DFT results

Crystal	Space group	System	Functional	Remark	Result	observed
rhombohedral MgCaO₂	R3̄m, No. 166	(112̄0) in-plane biaxial strain of -2%	CHGNet 0.3.0 (machine-learned potential)	-	ΔE vs. the undeformed cell 6.431 meV/atom; average in-plane stress (tensile positive) -4.457 GPa	-
Y6InGaN8	C2/m	-	DFT-PBE	-	mean bond length between the In site and its 6 nearest neighbours 2.375 Å	-
orthorhombic Sr₄Al₂PN	Amm2, No. 38	keeping the Sr₄In₂PN lattice	DFT-r2SCAN	-	mean nearest-neighbour (NN) spacing 2.817 Å; mean bond length between the Al site and its 2 nearest neighbours 3.047 Å	-
orthorhombic CdZnSeTe	Pmm2, No. 25	ε_biax = -2.4% in the (100) plane, all other strains zero	B3LYP	-	theoretical E_gap 1.87 eV	-
monoclinic PbCdSe₂O₆	Pm, No. 6	-	DFT-PBE	doubtful: it includes the strain energy of another functional's geometry	E_f -0.91 eV/atom	-
rhombohedral ordered In₀.₅Ga₀.₅Se	R3m, No. 160	keeping the InGaS₂ lattice	PBE0@PBE	-	theoretical E_gap 1.94 eV	-
WZ InP	-	-	rSCAN	-	average volume per atom 25.7 Å^3/atom	InP (F-43m): volume 25.03 Å³/atom (diffraction)
alpha-WO₃	P4/nmm, No. 129	(100) in-plane biaxial strain of -1.5%	DFT-r2SCAN	doubtful	CBM effective mass 0.27 mₑ	unstrained WO3 (P21/c): electron mass 0.9 m_e (298 K, approximate value)
hexagonal TiAl	P6̄m2, No. 187	-	EAM (force field)	-	ΔE relative to the CuPt-type structure 7.99 meV/atom	-
BiSBr	-	sheet, ε_biax = -1.5% in plane	HSEsol	doubtful: the k-points may have missed a band edge, or a crossing of bands	valence band maximum below the vacuum level 7.23 eV	-
trigonal SnMoS₂Se₂	P3m1, No. 156	-	r2SCAN+rVV10	-	E_f -0.45 eV/atom	-
TaMo3Se8	-	sheet	PBEsol+SOC	-	E_vac − EF 5.34 eV	-
cubic KNbO₃	-	-	DFT-r2SCAN	-	CBM effective mass 0.41 mₑ	-
trigonal Ag₃Bi₂SbS₆	P3̄m1, No. 164	at 6 GPa	SevenNet-0 (machine-learned potential)	-	average volume per atom 20.5 Å^3/atom	-
NaCl-type InAs	-	uniaxial [110] strain of -1.6%	PET-MAD-S 1.6 (machine-learned potential)	-	average volume per atom 22.9 Å^3/atom	unstrained InAs (F-43m): volume 27.79 Å³/atom (diffraction)
Fe2CoAu	P4/mmm	-4.5% biaxial strain in the (110) plane	DFT-PBE	-	net spin moment 1.76 μ_B/atom	-